DFT results

With DFT (LDA), we obtain for C2H5Cl (P21/c) (at 3 GPa) a volume of 8 Å³ per atom. Experimentally, C2H5Cl (P21/c) at ambient pressure has a volume of 10.85 Å³/atom (100 K, diffraction).
Calculations on RhPt5 (P4/mmm) (+4.5% biaxial strain in the (001) plane) with r²SCAN-L yield a density of states within about 0.2 eV of the Fermi level of 1.844 states/eV per atom.
Calculations on TiAl3-type Pd3In (I4/mmm) with PBEsol+DMFT yield a largest lasting moment of a d shell in the paramagnet of 0.014 μB, a largest instantaneous moment of a d shell of 0.684 μB and a mass enhancement of the quasiparticles of 1.041.
Calculations on rock-salt thallium monochloride (Fm-3m) (-1% biaxial strain in the (110) plane) with DFT-PBEsol yield a lowest optical phonon at the zone centre (negative if imaginary) of 76.24 cm⁻¹, a mean electronic relative permittivity of 4.716 and a long-wavelength refractive index (mean over directions) of 2.172. Experimentally, unstrained TlCl (Pm-3m) has a refractive index of 2.247 (at 589 nm). Experimentally, unstrained TlCl (phase not stated) has an electronic permittivity of 5 (at 5 K or lower).
With SevenNet-0 (machine-learned potential), we obtain for SnGe3O4 (R-3m) (remark: doubtful: it relaxed to a cell whose proportions differ from the given one's by over 8%) a formation energy of -1.0 eV per atom.
Calculations on Ru9Mo (P-6m2) with SevenNet-0 (machine-learned potential) yield a volume of 14 Å³ per atom.
With rVV10, we obtain for C4H10Br2CuN10 (P-1) (at 2 GPa) (remark: doubtful) a mean electron effective mass of 4.70 electron masses.
Calculations on FePbGe (Ima2) with MS-PBEl yield a net magnetic moment of 0.8 μB per atom.